At the MACE-MPA-0 (machine-learned potential) level, Ca<sub>4</sub>O<sub>2</sub>SeTe (space group Amm2) shows a volume of 23.0 Å³ per atom.

According to DFT (PBEsol), AgNaS<sub>4</sub>SnZn (space group I-4) (+2% biaxial strain in the (100) plane) has a volume of 23.4 Å³ per atom.

According to DFT (r2SCAN), Ga4Al3InAs6Sb2 (space group Cm) has a volume of 25.0 Å³ per atom.

According to PET-OMat-S (machine-learned potential), yttrium oxide (space group Pbca) has a volume of 14.5 Å³ per atom. Experiment gives Y2O3 (Ia-3) a volume of 14.81 Å³/atom (diffraction).

According to LAK, BaOSnSr<sub>2</sub> (space group P4/mmm) has a volume of 30.2 Å³ per atom.

According to vdW-DF2, InMn4NiSe8 (space group F-43m) (remark: doubtful) has a volume of 24.0 Å³ per atom.

According to DFT (r2SCAN), Cu<sub>4</sub>IrTi (space group F-43m) (+2.4% biaxial strain in the (001) plane) has a volume of 12.8 Å³ per atom.

According to DFT (r2SCAN), Ni<sub>4</sub>S<sub>4</sub>V (space group I-42m) has a volume of 15.1 Å³ per atom.

According to PET-OMAD-S+D3(BJ) (machine-learned potential), xenon (space group P6<sub>3</sub>/mmc) (at 8 GPa) has a volume of 34.0 Å³ per atom.

At the SevenNet-l3i5+D3(BJ) (machine-learned potential) level, C<sub>6</sub>H<sub>14</sub>N<sub>4</sub>O<sub>4</sub>Te<sub>2</sub> (space group P-1) (remark: doubtful: it relaxed to a cell whose proportions differ from the given one's by over 8%) shows a volume of 11.6 Å³ per atom.

According to DFT (r2SCAN), B<sub>4</sub>CrV (space group Pmma) has a volume of 7.8 Å³ per atom.

At the DFT (PBEsol) level, Ag<sub>3</sub>IrTa<sub>4</sub> (space group Pmmm) shows a volume of 16.5 Å³ per atom.